TlSnGaF$_6$ (space group P3) by PBEsol → minimum optical phonon frequency ω$_{min}$ at the Γ point (imaginary modes negative) 50.53 cm⁻¹, mean high-frequency relative permittivity 2.931, direction-averaged n(0) 1.712, refractive index difference n$_e$ − n$_o$ -0.079
Sc$_3$In$_3$Sn$_2$GeAl$_3$ (space group P$\bar{1}$) by PBEsol → electronic density of states near the Fermi level (within about 0.4 eV) 0.439 states/eV per atom, Voigt–Reuss–Hill shear modulus 32.57 GPa, VRH Young's modulus 85.42 GPa, highest Γ-point phonon frequency of the simulation cell 249.5 cm⁻¹, mixing enthalpy with respect to Pmmm ScInSnAl and Pmmm ScInGeAl 5.017 meV/atom, ν (Hill average) 0.311
HfVF6 (space group Fm-3m) by LDA → volume per atom 15.7 Å^3/atom [lab value: volume = 16.25 Å³/atom (diffraction)]
CaMgSi (space group F-43m) by PBEsol+D3 → Voigt–Reuss–Hill shear modulus 32.43 GPa, VRH Young's modulus 79.31 GPa, elastic stiffness coefficient c$_{11}$ 104.3 GPa, elastic stiffness coefficient c$_{12}$ 19.31 GPa, elastic stiffness coefficient c$_{44}$ 27.04 GPa